Calculated properties

Compound; Symmetry; System; experiment; Method; Result
SrPdGa3; Cmcm; (131) surface; -; DFT-r2SCAN; WF 3.76 eV
LuMg24Al15N32; P1; -; -; r2SCANh; "calculated SOC-corrected band gap 3.97 eV; theoretical density 3.40 g/cc; formation energy ΔEcp relative to the most competing phases 127 meV/atom"
CaZn2Si2 (102) surface; I4/mmm; -; -; r2SCAN+rVV10; WF 3.65 eV
Ti3Ga3C5; P6_3/mmc; -; -; DFT-r2SCAN; incompressibility 198 GPa
YCu2P2 (10-11) surface; P-3m1; -; -; the study of adsorption in HSE06 (starting from r2SCAN's structures); E_ads(H) from HSE06 -0.49 eV
LaPdAg2 (001) surface; I4/mmm; -; -; DFT-r2SCAN; surface energy per unit area 0.66 J/m²
Ba2BiTaO6 (001) surface; C2/m; -; -; DFT-r2SCAN; surface energy per unit area 0.73 J/m²
NiPd2F9; P321; -; -; DFT-r2SCAN; relative area of the {0001} form in the equilibrium morphology 0.0 %
MgMnGe; P4/nmm; double counting: fixed, kelvin: 1000; -; r2SCAN+DMFT at 1000 K with a fixed double counting; spectral weight on magnetic ions normalised to the total at the poorer edge of the DMFT energy gap, assigned 0 if there is no gap or a broad band sets it 0.00 %
TlHoTe4; P4/nbm; -; -; r2SCAN+rVV10; "theoretical density 7.47 g/cc; formation energy ΔEcp relative to the most competing phases 9 meV/atom"
Zr2O (11-22) surface; P312; -; -; DFT-r2SCAN; WF 3.46 eV
Ag2CO3; P21/m; -; volume = 12.57 Å³/atom (diffraction); DFT-r2SCAN; average volume per atom 12.5 Å³ per atom
chalcopyrite zinc silicon arsenide; -; -; -; r2SCAN+D4; incompressibility 79 GPa
Ag8Cd16Al7HfO32; I-42m; -; -; DFT-r2SCAN; "theoretical density 6.31 g/cc; formation energy ΔEcp relative to the most competing phases 115 meV/atom; cohesive energy (E_coh) 4.18 eV/atom; N(EF) 0.03 per eV per atom"
alpha-Ta2C; P-3m1; face: (0 0 1); -; DFT (LDA); "surface energy of the most stable (001) termination 3.21 J/m²; (001) work function for the energetically most favorable termination 5.02 eV"
Zr3Ni2Ge3 (041) surface; Cmcm; NM calculation; -; DFT-r2SCAN; surface energy per unit area 1.81 J/m²
K2NiF4-type Rb2MgF4; I4/mmm; -; -; DFT-HSE06; calculated energy band gap 8.74 eV
Aurivillius-phase strontium bismuth tantalate; Cmc2_1; -; density = 8.785 g/cm³ (orthorhombic layered perovskite, theoretical density from lattice constants); DFT-r2SCAN; "theoretical density 8.66 g/cc; formation energy ΔEcp relative to the most competing phases -19 meV/atom; cohesive energy (E_coh) 6.02 eV/atom"
MoSi2-type FeAl2; I4/mmm; -; -; DFT-r2SCAN; "largest local moment 0.91 μ_B; saturation magnetisation μ_0M_s 0.00 T; absolute value of the spin polarization at EF 0.00 %; ferromagnetic stabilization energy relative to the lowest competing magnetic order -18 meV per magnetic atom"
Mo5AlGe2; I4/mcm; neutral Mo vacancy; -; DFT-r2SCAN; vacancy-induced change in total magnetic moment 0.00 μ_B
Sr3Sc4O9; R3; -; -; r2SCANh; calculated energy band gap 4.89 eV
Hf3SnC; Cmcm; -; -; DFT-PBEsol; incompressibility 146 GPa
CuCdAlTe3; Cm; -; -; DFT-r2SCAN; "theoretical density 5.45 g/cc; formation energy ΔEcp relative to the most competing phases 17 meV/atom; cohesive energy (E_coh) 3.02 eV/atom"
Y15AlZr16O56; R-3m; -; -; DFT-r2SCAN; "theoretical density 5.37 g/cc; formation energy ΔEcp relative to the most competing phases 97 meV/atom; cohesive energy (E_coh) 7.29 eV/atom"
Sr2Fe2O7; Fd-3m; (111) surface; -; RPBE; energy of chlorine adsorption with the revised Perdew–Burke–Ernzerhof (RPBE) functional -0.45 eV
YZr15Si16; Cm; -; -; DFT-r2SCAN; "theoretical density 5.53 g/cc; formation energy ΔEcp relative to the most competing phases 13 meV/atom; cohesive energy (E_coh) 6.09 eV/atom; N(EF) 0.26 per eV per atom"
SrW2O6; C2/m; -; -; DFT-HSE06; calculated energy band gap 2.57 eV
BeGeP2 (110) surface; I-42d; -; -; the study of adsorption in HSE06+D4 (starting from r2SCAN's structures); adsorption energy E_ads of CO calculated using HSE06 with the D4 dispersion correction -0.84 eV
Ga2Al4O9; P-3c1; interstitial Mg; -; r2SCAN, against HSE06's band edges; "donor level below the CBM 1.41 eV; ionization energy of the deepest defect level, measured from the nearer band edge 1.41 eV"
BaB4Se7; Pmn2_1; -; -; DFT-r2SCAN; incompressibility 56 GPa
Rh7Ge; Fm-3m; -; -; DFT-r2SCAN; average volume per atom 13.8 Å³ per atom
Cd7ZnNHTe8; P1; -; -; r2SCAN+rVV10; calculated energy band gap 0.95 eV